Crystal & Space group & Case & Functional & Remark & Result & observed \\
\hline
matlockite-type BaFCl & - & [001]–[110] shear strain: +1.2% & HSE12s & - & lowest q = 0 optical phonon frequency ν_opt (minus sign if imaginary) 81.64 1/cm & - \\
SrLaAg₂Si₂ & P3̄m1, No. 164 & - & MS-PBEl & - & atomic volume 24.6 Å^3/atom & - \\
WCuNi2 & I-4m2 & - & DFT-HSE06 & - & calculated bandgap energy 0.00 eV & - \\
PtTiGa & P63/mmc & - & MACE-MPA-0 (machine-learned potential) & - & formation energy -0.51 eV atom⁻¹ & - \\
lithium indium oxide (LiInO₂) & P3m1, No. 156 & fixed LiTlO₂ cell & B1WC & - & calculated minimum direct band gap 3.408 eV & - \\
Sr3Ca5As4 & C2 & - & SOGGA & without LO-TO splitting & ω_max(Γ) 220 1/cm & - \\
ordered Al₁.₅Ga₀.₅S₁.₅Se₁.₅ & R3, No. 146 & - & HSE12s & - & calculated minimum direct band gap 2.185 eV; mh* (harmonic average over directions) 0.861 m0 & - \\
In₂Sc₃P₄N & Cm, No. 8 & - & r²SCAN+D3(BJ) & - & calculated bandgap energy 0.00 eV & - \\
W₂SiC & Imm2, No. 44 & - & DFT (LDA) & - & electronic density of states near the Fermi level (within about 0.4 eV) 0.288 states/eV per atom & - \\
BaScCu2Si2 & P-3m1 & - & r²SCAN+SOC & - & atomic volume 20.0 Å^3/atom & - \\
ordered AuSn₀.₂₅Ge₀.₇₅As & P1, No. 1 & - & DFT-HSE06 & - & mh* (harmonic average over directions) 0.200 m0; formation energy referenced to the C2 phases of AuSnAs and AuGeAs 7.529 meV per atom & - \\
ordered InSe₀.₇₅S₀.₂₅ & R3m, No. 160 & pressure: 1.5 GPa & r²SCAN+D3(BJ) & - & lattice parameter a 3.945 Å; lattice parameter c 48.76 Å; density 5.519 g/cm³; mean distance to the closest neighbouring atom 2.597 Å; min. S–1NN distance 2.534 Å; longest center-to-vertex distance in the S coordination polyhedron 2.534 Å & - \\
BeCdSe₂ & P4̄m2, No. 115 & - & MACE-MPA-0 (machine-learned potential) & - & formation energy -0.63 eV atom⁻¹ & - \\
ordered Ag₂ZnSiSe₁.₅S₂.₅ & P1, No. 1 & uniaxial strain ∥ [100]: +4.5% & DFT-PBEsol & without LO-TO splitting & ω_max(Γ) 489 1/cm & - \\
Mg2Cd3ZnTe6 & P-4m2 & - & DFT-PBEsol & - & formation energy -0.52 eV atom⁻¹ & - \\
silver zinc tin sulfide (Ag₂ZnSnS₄) & I4̄2m, No. 121 & (110)-plane biaxial strain: +1%, cell clamped out of plane & DFT-HSE06 & - & calculated bandgap energy 1.37 eV & - \\
Hf₄GaSi & I422, No. 97 & - & DFT-r2SCAN & - & electronic density of states near the Fermi level (within about 0.4 eV) 0.708 states/eV per atom & - \\
TiSe₂I₂ & C2/m, No. 12 & fixed ZrSe₂I₂ cell & r²SCAN+D3(BJ)-ATM & - & calculated bandgap energy 0.95 eV & - \\
RbK₂ReO₄ & I4̄, No. 82 & -1.6% (001) biaxial strain & DFT-r2SCAN & - & E(ε) − E(0) 2.327 meV per atom; average in-plane stress (σxx + σyy)/2 (tensile > 0) -1.213 GPa & - \\
YSc₅AlN₇ & R3m, No. 160 & uniaxial strain ∥ [11̄00]: -3% & DFT-PBEsol & - & calculated bandgap energy 0.00 eV & - \\
ordered Ga₀.₂Al₀.₈N & Immm, No. 71 & - & DFT-PBEsol & - & mh* (harmonic average over directions) 0.670 m0; Voigt–Reuss–Hill shear modulus 207.1 GPa; VRH Young's modulus 489.9 GPa; νH 0.183; vL (polycrystal) 10.51 km/s & - \\
Pd₅AgS & P4/mmm, No. 123 & - & PET-OMat-S (machine-learned potential) & - & lowest q = 0 optical phonon frequency ν_opt (minus sign if imaginary) 69.41 1/cm & - \\
rutile germania & P4₂/mnm, No. 136 & uniaxial strain ∥ [110]: +2.4% & DFT-r2SCAN & - & E(ε) − E(0) 6.866 meV per atom; uniaxial normal stress (compression negative) 10.02 GPa & - \\
BaMg3La2 & P4/mmm & - & DFT-r2SCAN & - & lattice parameter a 4.073 Å; lattice parameter c 12.52 Å; density 3.902 g/cm³; mean distance to the closest neighbouring atom 3.508 Å; average distance between Ba and its 14 nearest neighbours 3.946 Å & - \\
LiZnN & F-43m & +0.5% uniaxial strain along [111] & DFT-PBEsol & - & atomic volume 9.6 Å^3/atom & unstrained LiZnN (F-43m): volume = 9.67 Å³/atom (diffraction) \\
ordered ZnS₀.₂₅Se₀.₅Te₀.₂₅ & I4̄2m, No. 121 & - & PET-MAD-S 1.6+D3(BJ) (machine-learned potential) & - & formation energy -0.82 eV atom⁻¹ & - \\
In2Ga2BAs5 & I-4m2 & +4.5% uniaxial strain along [110] & DFT-r2SCAN & without LO-TO splitting & ω_max(Γ) 526 1/cm & - \\
EuY₂O₄I & P4/mmm, No. 123 & - & DFT-PBEsol & - & bulk modulus B0 65 GPa & - \\
AgHg₂GaSe₂S₂ & Fmm2, No. 42 & - & optPBE-vdW & - & Γ-point frequency of the computational cell's topmost phonon branch 291.6 1/cm; formation energy referenced to the I4̄2m phases of AgHg₂GaSe₄ and AgHg₂GaS₄ 5.404 meV per atom & - \\
TlPbTeCl & R3m, No. 160 & - & rSCAN & - & mh* (harmonic average over directions) 0.391 m0 & - \\
Mg₂ZnO₃ & I4/mmm, No. 139 & pressure: 16 GPa & HSE03 & - & calculated minimum direct band gap 5.670 eV & - \\
Sc2PdAg & Fm-3m & - & DFT-r2SCAN & without LO-TO splitting & ω_max(Γ) 230 1/cm & - \\